First-principles data

praseodymium chromite [Pm-3m, no. 221] by PBEsol → average volume per atom 11 Å³ per atom [experiment: volume 11.77 Å³/atom (diffraction)]
indium gallium aluminum arsenide (InGa₃Al₂As₆) [P3m1, no. 156] by PBEsol → average volume per atom 24 Å³ per atom
GeSi₃O₈ [Immm, no. 71], at 8 GPa by r2SCAN → average volume per atom 8 Å³ per atom
Ti₂SiGe [Pmmm, no. 47] by PBEsol → average volume per atom 15 Å³ per atom
strontium aluminum niobate [I4/m, no. 87] by MACE-MPA-0 (machine-learned potential) → average volume per atom 12 Å³ per atom
GeSnS₃Se [P3m1, no. 156] by PET-MAD-S 1.6+D3(BJ) (machine-learned potential) → average volume per atom 22 Å³ per atom
GaB₅N₃P₃ [Amm2, no. 38], at 1.5 GPa by PBE+D3(BJ) → average volume per atom 12 Å³ per atom
MnRh₂NiAl₄ intermetallic [Cmmm, no. 65] by PBEsol → average volume per atom 13 Å³ per atom
cadmium mercury selenide (CdHgSe₂) [P3m1, no. 156] by PET-OMat-S (machine-learned potential) → average volume per atom 30 Å³ per atom
tin(IV) sulfide [Fd-3m, no. 227], +0.75% biaxial strain in the (001) plane by PBE → average volume per atom 25 Å³ per atom
In₂SeS [P3m1, no. 156], at 6 GPa by PBE+D3(BJ) → average volume per atom 24 Å³ per atom
HInO₂ [Pmn2₁, no. 31] by MACE-MPA-0 (machine-learned potential) → average volume per atom 10 Å³ per atom [experiment: volume 9.80 Å³/atom (diffraction)]